Calculations on manganese telluride (MnTe) (space group P6$_3$/mmc) with SevenNet-0 (machine-learned potential) (remark: doubtful: it relaxed to a cell whose proportions differ from the given one's by over 8%) yield a volume of 23 Å³ per atom. Experimentally, it has a volume of 25.20 Å³/atom (diffraction).

With PBEsol, we obtain for Mg$_5$Zn$_2$O$_7$ (space group R-3m) (-2.25% axial strain in the [11-20] direction) a volume of 9 Å³ per atom.

Calculations on Sn$_5$ZnO$_6$ (space group P-3m1) with SevenNet-0 (machine-learned potential) yield a volume of 15 Å³ per atom.

With r2SCAN, we obtain for TaNb$_4$N$_5$ (space group P-6m2) (-1% axial strain in the [11-20] direction) a volume of 11 Å³ per atom.